formula & symmetry & system & method & remark & result & observed \\
\hline
MnCa$_2$SbO$_6$ & P2$_1$/m, #11 & Co incorporated on the Mn sublattice, 1 of 4 replaced & HSE12s & not the ground state; doubtful: the cell isn't fully relaxed & theoretical widest DOS gap near the Fermi level E$_F$ 1.993 eV; theoretical gap between the highest occupied and lowest unoccupied levels 1.993 eV; net magnetic moment of the simulation cell (spin only) 14 μ_B; largest single-site spin moment (m$_{max}$) 3.608 μ_B & - \\
monoclinic Cu2SiS3 & Cc & Fe substituting for Si, 1 in 6 & revPBE0 & doubtful & theoretical widest DOS gap near the Fermi level E$_F$ 1.648 eV & undoped Cu2SiS3 (Cc): band gap 2.56 eV (powder) \\
BiTeO$_3$I & P2$_1$/c, #14 & Sb incorporated on the Bi sublattice, 1 of 4 replaced & r2SCAN+D3(BJ) & - & theoretical widest DOS gap near the Fermi level E$_F$ 2.568 eV; theoretical gap between the highest occupied and lowest unoccupied levels 2.568 eV & - \\
La$_5$NO$_2$S$_4$ & P-1, #2 & Si incorporated on the N sublattice, 1 of 4 replaced & HISS & doubtful & theoretical widest DOS gap near the Fermi level E$_F$ 1.070 eV & - \\
sodium cobalt nickel oxide NaCoNi$_2$O$_6$ & C2/m, #12 & F incorporated on the O sublattice (site 1 of 2), 1 of 30 replaced & HSE06 hybrid DFT & - & theoretical widest DOS gap near the Fermi level E$_F$ 1.206 eV; net magnetic moment of the simulation cell (spin only) 1 μ_B; largest single-site spin moment (m$_{max}$) 0.694 μ_B & - \\
Cu$_2$ZnSnS$_4$ (CZTS) & I-4, #82 & Pd incorporated on the Sn sublattice, 1 of 4 replaced & HSE06 hybrid DFT & - & theoretical widest DOS gap near the Fermi level E$_F$ 0.672 eV; theoretical gap between the highest occupied and lowest unoccupied levels 0.000 eV & - \\
Cd$_5$SeTe$_4$ & Cm, #8 & Cl incorporated on the Te sublattice (site 2 of 2), 1 of 12 replaced & HSE06 hybrid DFT & - & theoretical widest DOS gap near the Fermi level E$_F$ 1.211 eV; theoretical gap between the highest occupied and lowest unoccupied levels 0.000 eV & undoped Cd5SeTe4 (alloy, F-43m): band gap 1.43 eV (photoluminescence) \\
stannite copper cadmium tin selenide & - & Pd incorporated on the Cu sublattice, with 10% palladium & HSE06 hybrid DFT & doubtful: the result may have an error that comes from the set-up or the analysis & theoretical widest DOS gap near the Fermi level E$_F$ 0.280 eV & undoped Cu2CdSnSe4 (I-42m): band gap 0.9 eV \\
monazite-type lanthanum arsenate & P2$_1$/c, #14 & neutral vacant O site (site 4 of 4), periodic cell with 24 atoms & DFT (PBEsol) & - & theoretical widest DOS gap near the Fermi level E$_F$ 3.547 eV; theoretical gap between the highest occupied and lowest unoccupied levels 3.547 eV & - \\
InSiTe$_3$ & P-31m, #162 & Sn incorporated on the Si sublattice, 1 of 6 replaced & evGW0@r2SCAN & - & theoretical widest DOS gap near the Fermi level E$_F$ 0.965 eV; theoretical gap between the highest occupied and lowest unoccupied levels 0.965 eV & - \\
BiYO$_2$I$_2$ & P4mm, #99 & - & optB86b-vdW & - & theoretical widest DOS gap near the Fermi level E$_F$ 1.772 eV; theoretical gap between the highest occupied and lowest unoccupied levels 1.772 eV & - \\
Ga3AlAs4 & P3m1 & neutral Al-on-Ga antisite (site 3 of 6), 48-atom cell & GW (G0W0@r2SCAN) & - & theoretical widest DOS gap near the Fermi level E$_F$ 1.645 eV; theoretical gap between the highest occupied and lowest unoccupied levels 1.645 eV & Ga0.75Al0.25As (alloy, F-43m): band gap 1.81 eV (film, 300 K, direct, reflectivity) \\
wurtzite zinc telluride & - & Pt incorporated on the Zn sublattice, 1 of 18 replaced & r2SCAN+rVV10 & doubtful: a missing or small moment may come from starting with too little spin, or none & theoretical widest DOS gap near the Fermi level E$_F$ 1.307 eV; theoretical gap between the highest occupied and lowest unoccupied levels 0.000 eV & ZnTe (P63mc): band gap 2.3 eV (nanostructure, micro-photoluminescence of single nanowires at room temperature) \\
orthorhombic calcium titanate & Pnma, #62 & Ta incorporated on the Ti sublattice, with 25% tantalum & AM05 & doubtful & theoretical widest DOS gap near the Fermi level E$_F$ 2.725 eV & undoped CaTiO3 (Pnma): band gap 3.5 eV (approximate value) \\
LiFeMoO4Cl & P21/m & In substituting for Fe, 1 in 4 & r2SCANh & - & theoretical widest DOS gap near the Fermi level E$_F$ 1.225 eV; theoretical gap between the highest occupied and lowest unoccupied levels 0.000 eV; net magnetic moment of the simulation cell (spin only) 11 μ_B; largest single-site spin moment (m$_{max}$) 3.491 μ_B & - \\
beta-gallium selenide & - & - & TM & - & theoretical widest DOS gap near the Fermi level E$_F$ 1.291 eV; theoretical gap between the highest occupied and lowest unoccupied levels 1.291 eV & band gap 2.01 eV (295 K, photoluminescence peak) \\
AlIn$_4$P$_2$As$_3$ & Imm2, #44 & S incorporated on the P sublattice (next to 4 In), 1 of 6 replaced & HSE06 hybrid DFT & - & theoretical widest DOS gap near the Fermi level E$_F$ 0.862 eV; theoretical gap between the highest occupied and lowest unoccupied levels 0.000 eV & - \\
Ruddlesden-Popper strontium orthotitanate & - & Te incorporated on the Ti sublattice, 1 of 5 replaced & DD-r2SCANH & doubtful & theoretical widest DOS gap near the Fermi level E$_F$ 2.427 eV & undoped Sr2TiO4 (K2MgF4-type layered perovskite, I4/mmm): band gap 3.46 eV (powder, diffuse reflectance spectroscopy) \\
P$_4$N$_3$Cl$_{11}$ & R3, #146 & - & PBEsol+D3 & - & theoretical widest DOS gap near the Fermi level E$_F$ 2.961 eV; theoretical gap between the highest occupied and lowest unoccupied levels 2.961 eV & - \\
tin tungsten molybdenum sulfide Sn$_2$WMoS$_8$ & P3m1, #156 & - & HSE06+D3(BJ) & - & theoretical widest DOS gap near the Fermi level E$_F$ 0.353 eV; theoretical gap between the highest occupied and lowest unoccupied levels 0.353 eV & - \\
cesium potassium indium chloride CsK$_2$InCl$_6$ & R3, #146 & neutral vacant In site, periodic cell with 40 atoms & r2SCAN meta-GGA & doubtful & theoretical widest DOS gap near the Fermi level E$_F$ 2.579 eV & - \\
yttrium nickel oxide Y$_2$Ni$_2$O$_7$ & Fd-3m, #227 & - & HSE06 hybrid DFT & - & theoretical widest DOS gap near the Fermi level E$_F$ 1.697 eV; theoretical gap between the highest occupied and lowest unoccupied levels 1.697 eV & - \\
B3 beryllium sulfide & - & Rh incorporated on the Be sublattice, 1 of 27 replaced & HSE06 hybrid DFT & doubtful & theoretical widest DOS gap near the Fermi level E$_F$ 1.696 eV & undoped BeS (F-43m): band gap 5.5 eV \\
magnesium zinc sulfide MgZnS$_2$ & P-4m2, #115 & Sb incorporated on the Zn sublattice, 1 of 8 replaced & r2SCAN+D3(BJ) & - & theoretical widest DOS gap near the Fermi level E$_F$ 1.081 eV; theoretical gap between the highest occupied and lowest unoccupied levels 0.688 eV & - \\
titanium dioxide-II & Pbcn, #60 & Mn incorporated on the Ti sublattice, 1 of 8 replaced & DSH & - & theoretical widest DOS gap near the Fermi level E$_F$ 3.512 eV; theoretical gap between the highest occupied and lowest unoccupied levels 3.512 eV; net magnetic moment of the simulation cell (spin only) 3 μ_B; largest single-site spin moment (m$_{max}$) 2.967 μ_B & TiO2 (Pbcn): band gap 3.18 eV (powder, nanostructure, valence-loss EELS and UV-VIS diffuse reflectance) \\
orthorhombic antimony selenide & Pnma, #62 & Cl incorporated on the Se sublattice (3-fold site), 1 of 24 replaced & r2SCAN+D3(BJ) & - & theoretical widest DOS gap near the Fermi level E$_F$ 0.827 eV; theoretical gap between the highest occupied and lowest unoccupied levels 0.000 eV & undoped Sb2Se3 (Pnma): band gap 1.16 eV (indirect, optical absorption threshold) \\
Hg$_5$O$_4$Br$_2$ & Ibam, #72 & neutral vacant Hg site (site 2 of 3), periodic cell with 44 atoms & HSE06 hybrid DFT & - & theoretical widest DOS gap near the Fermi level E$_F$ 1.291 eV; theoretical gap between the highest occupied and lowest unoccupied levels 0.000 eV & - \\
Ga$_3$P$_2$As & Pm, #6 & - & N12 & - & theoretical widest DOS gap near the Fermi level E$_F$ 1.515 eV; theoretical gap between the highest occupied and lowest unoccupied levels 1.515 eV & - \\
Ga3TeSeS & - & ultrathin sheet & HSE06 hybrid DFT & - & theoretical widest DOS gap near the Fermi level E$_F$ 2.364 eV; theoretical gap between the highest occupied and lowest unoccupied levels 2.364 eV & - \\
rubidium potassium palladium carbide RbKPdC$_2$ & P3m1, #156 & Si incorporated on the C sublattice (site 2 of 2), 1 of 12 replaced & r2SCAN meta-GGA & - & theoretical widest DOS gap near the Fermi level E$_F$ 1.239 eV; theoretical gap between the highest occupied and lowest unoccupied levels 1.239 eV & - \\
stannite copper zinc germanium selenide & - & Ti incorporated on the Ge sublattice, 1 of 4 replaced & HSE06 hybrid DFT & - & theoretical widest DOS gap near the Fermi level E$_F$ 1.147 eV; theoretical gap between the highest occupied and lowest unoccupied levels 1.147 eV & undoped Cu2ZnGeSe4 (phase not stated): band gap 1.63 eV (direct) \\
Pb$_2$SeS & P4/nmm, #129 & - & HSE06 hybrid DFT & - & theoretical widest DOS gap near the Fermi level E$_F$ 0.790 eV; theoretical gap between the highest occupied and lowest unoccupied levels 0.790 eV & PbS0.5Se0.5 (alloy, Fm-3m): band gap 0.33 eV (300 K) \\